DFT results

At the PBEsol level, hcp nickel (+3% strain applied along the [0001] axis) shows a volume of 10.6 Å³ per atom. In the lab, unstrained Ni (Fm-3m) shows a volume of 10.94 Å³/atom (293 K, diffraction). According to GLLB-SC, ordered Si0.5Sn0.5 (F-43m) (biaxially strained by +1.5% in the (111) plane, cell otherwise fixed) has a calculated band gap of 0.59 eV. According to SOGGA11-X, carbon diselenide (Cmce) (at a pressure of 2 GPa) (remark: doubtful: it includes the strain energy of another functional's geometry) has an enthalpy relative to the P42/mnm structure of -28.93 meV/atom. According to PET-OMat-S (machine-learned potential), GdAuGe (P63/mmc) has a lowest optical phonon at the zone centre (negative if imaginary) of -79.88 cm⁻¹. At the r2SCAN level, HgGe2SnS4 (Cmmm) shows a density of states within about 0.2 eV of the Fermi level of 0.139 states/eV per atom. According to MS-PBEl, Ba2Pb2As2O (I4/mmm) has a density of states within about 0.2 eV of the Fermi level of 0.135 states/eV per atom. According to GW (G₀W₀@PBEsol), Sn2Cd4S3Se3 (Cm) (lattice fixed to that of Pb4Sn2S3Se3) (remark: doubtful: the cells may differ in a second way, such as a distortion that only some of them made, so their differences needn't come from the stated change) has a calculated band gap of 0.87 eV. According to PET-OMAD-S (machine-learned potential), ZnMg5SSe5 (R3) has a lowest optical phonon at the zone centre (negative if imaginary) of 52.47 cm⁻¹. At the PET-MAD-S 1.6 (machine-learned potential) level, Zn2Pb2S3Te (Amm2) shows a formation energy of -0.56 eV per atom. At the PBEsol level, PbTiP2O8 (C2/m) (on the lattice of CaTiP2O8) (remark: doubtful) shows an electron effective mass of 2.02 electron masses. According to PBEsol, InYOSe2 (P4/nmm) has a density of 6.048 g/cm³, a mean distance to the nearest neighbour of 2.454 Å, a lattice constant a of 3.934 Å, a lattice constant c of 13.40 Å and a mean distance from the Y site to its 4 nearest neighbours of 2.248 Å. At the OFR2 level, Ni3Fe (I4/mmm) (on the lattice of Ni3Sn) shows a density of states within about 0.2 eV of the Fermi level of 1.074 states/eV per atom, a mean Fermi velocity of 2.375 10⁵ m/s, a spin polarisation near the Fermi level of -68.04 % and a largest spin moment on one atom of 3.058 μB. As measured, unstrained Ni3Fe (Cu3Au type, Pm-3m) has an ordered moment of 2.97 μB (for Fe, ordered, neutron diffraction). At the PBEsol level, AlGaO3 (C2/c) shows a volume of 9.8 Å³ per atom. According to optB88-vdW, Pb4Po3Te (Pm-3m) (remark: without LO-TO splitting) has a highest zone-center phonon of 70 cm⁻¹. According to HSE06, Lu2SbO2 (I4/mmm) has a volume of 18.6 Å³ per atom. At the HSE06+BSE level, face-centered cubic argon (at a pressure of 8 GPa) shows a binding energy of the lowest direct exciton of 1.299 eV, an energy of the lowest bright exciton of 9.976 eV and a refractive index at 589 nm with excitons of 1.615. Experimentally, Ar (solid, Fm-3m) at ambient pressure has an exciton binding energy of 2.1 eV (Frenkel exciton, gap minus lowest exciton energy) and a refractive index of 1.29 (20 K). At the rVV10 level, germane (I-43m) (at a pressure of 1 GPa) shows a volume of 11.9 Å³ per atom. At the PET-OMat-S (machine-learned potential) level, Ga2CuNaTe4 (I-42m) shows a lowest optical phonon at the zone centre (negative if imaginary) of 33.26 cm⁻¹. At the PBEsol level, LuLaN2 (P4/mmm) shows a volume of 15.8 Å³ per atom. According to r2SCAN, ReLi2Cl6 (P-31m) (remark: not the ground state; doubtful: it includes the strain energy of another functional's geometry) has a formation energy of -1.43 eV per atom. According to TASK, ScAgIn2 (Pm-3m) has a calculated band gap of 0.00 eV. According to Stillinger-Weber (force field), ZnHg4S4Se (R3m) (remark: without LO-TO splitting) has a highest zone-center phonon of 406 cm⁻¹. According to PBEsol, Pb2MgSeTe2 (I4/mmm) has a formation energy of -0.54 eV per atom. According to WC, In4O3 (I4/mmm) has a volume of 16.5 Å³ per atom. At the r2SCAN+D3(BJ) level, SiCl2F3Br (Cmce) (at a pressure of 0.5 GPa) shows a calculated smallest direct gap of 2.744 eV. At the HSE06+D3 level, C20H16 (P-1) (at a pressure of 3 GPa) shows a calculated smallest direct gap of 3.650 eV. According to MACE-MPA-0 (machine-learned potential), Au2ZrSc3 (P4/mmm) has a formation energy of -0.53 eV per atom. According to rSCAN, Cd5Cu4Mn (P4/mmm) has a density of states within about 0.2 eV of the Fermi level of 0.298 states/eV per atom and a largest spin moment on one atom of 3.975 μB. According to PET-OMat-S (machine-learned potential), Nb4Ge3 (I4/mmm) has an elastic constant C44 of 51.66 GPa, a Poisson's ratio (Hill average) of 0.305, a longitudinal speed of sound in a polycrystal of 5.506 km/s, a transverse speed of sound in a polycrystal of 2.917 km/s and an elastic Debye temperature of 375.6 K. At the PBEsol level, CrCu3 (Pmmn) (+2% biaxial strain in the (001) plane, other dimensions held) shows a density of states within about 0.2 eV of the Fermi level of 0.551 states/eV per atom, a largest spin moment on one atom of 2.983 μB and a mean in-plane stress, positive in tension of 5.928 GPa. According to BEEF-vdW, Al4NiCuRh6 (I4/mmm) ((001) biaxial strain, ε = +2.4%) has a density of states within about 0.4 eV of the Fermi level of 0.652 states/eV per atom, a spin polarisation near the Fermi level of -23.76 % and a largest spin moment on one atom of 0.826 μB. According to PET-MAD-S 1.6+D3(BJ) (machine-learned potential), CdLaCsS3 (Cmcm) has a bulk modulus of 26 GPa.